PET-OMat-S (machine-learned potential) predicts that indium nitride (InN) (+2.4% equibiaxial strain in (0001)) has a strain energy of 12.68 meV per atom and an average in-plane stress (σxx + σyy)/2 (tensile > 0) of 5.206 GPa.
As measured, CuO (C2/c) has a volume of 10.11 Å³/atom (diffraction). PBEsol predicts that CuO (space group Fm-3m) has an atomic volume of 9.1 Å³/atom.
LDA predicts that Ba2MgOsO6 (space group #225) (at a pressure of 3 GPa) has a density of electronic states g(E) within roughly 0.2 eV on either side of the Fermi level of 0.672 states/eV per atom and a maximum spin magnetic moment on a single atom of 0.002 μ_B.
LDA gives HfSi3C4 (space group #156) a formation energy per atom of -0.13 eV/atom.
r²SCAN predicts that zinc blende SiSn has a formation energy per atom of 0.15 eV/atom.
PBEsol gives Cd3HgTe4 (space group #160) a formation energy per atom of -0.30 eV/atom.
PBEsol predicts that 2H-germanium carbide has a lowest ω_opt(Γ) (< 0 if imaginary) of 149.3 cm-1.
PET-MAD-S 1.6 (machine-learned potential) gives Ba2LaTaO6 (space group #225) an isotropic aggregate VP of 5.247 km/s, a polycrystalline transverse sound velocity of 2.719 km/s and a θD from elastic constants of 357.0 K.
In experiments on LiF2H (R-3m), the formation enthalpy is -945.3 kJ/mol (298 K). SevenNet-l3i5 (machine-learned potential) gives LiF2H (space group R-3m) a formation energy per atom of -2.34 eV/atom.
PBEsol predicts that a freestanding sheet of GeNBr (lattice parameters set to TiNBr values) has a calculated smallest direct gap of 1.311 eV.
MACE-MPA-0 (machine-learned potential) gives Ba3C (space group #193) an atomic volume of 45.8 Å³/atom.
PBE predicts that In3PSb2 (space group #139) (at a pressure of 2 GPa) has a density of electronic states g(E) within roughly 0.2 eV on either side of the Fermi level of 0.583 states/eV per atom.
Measurements on WSSe (alloy, P63/mmc) find an optical gap of 1.77 eV (1 layer, micro-photoluminescence peak). LDA gives WSSe (space group #187) a calculated smallest direct gap of 1.074 eV.
PBEsol predicts that Ta3WMo3 (space group R3m) (-2.25% biaxial strain in the (0001) plane, other dimensions held) (remark: doubtful: the k-mesh, or the interpolation on it, may be too coarse) has a density of electronic states g(E) within roughly 0.2 eV on either side of the Fermi level of 0.450 states/eV per atom.
PBEsol predicts that VW3 (space group #65) (+1.6% equibiaxial strain in (010)) has an atomic volume of 15.3 Å³/atom.
SCAN predicts that Cd3AlGaSnO8 (space group Cm) (-2% biaxial strain in the (010) plane) has a calculated smallest direct gap of 1.174 eV.
r²SCAN gives Ba2SnTiO6 (space group #123) (at a pressure of 2 GPa) a ΔV/V of -1.145 %.
PBE+U gives Eu3Ni6Al2 (space group #229) a formation energy per atom of -0.26 eV/atom.
HSE06@PBE predicts that Zn2CdGa2GeO8 (space group #8) (uniaxial strain ∥ [010]: -1.5%) has a calculated smallest direct gap of 2.296 eV.
PET-OMAD-S+D3(BJ) (machine-learned potential) gives ScInN2 (space group #166) a formation energy per atom of -1.07 eV/atom.
PBEsol gives MgZnO2 (space group #160) (at a pressure of 0.5 GPa) a length of lattice vector a of 3.230 Å, a lattice parameter c of 15.69 Å, a density ρ of 4.275 g/cm3, a mean nearest-neighbour distance of 1.967 Å and an average O-site bond length (4 nearest neighbors) of 1.973 Å.
PBE gives Al3Sb2Bi (space group #119) (remark: doubtful) a one-third of the trace of the high-frequency dielectric tensor of 16.21.
MACE-MPA-0 (machine-learned potential) gives Pd4Bi3Sb (space group #187) an incompressibility of 85 GPa.
PBEsol gives InAlPSb (space group #160) (uniaxial strain ∥ [11-20]: +1%) a calculated energy gap of 0.00 eV.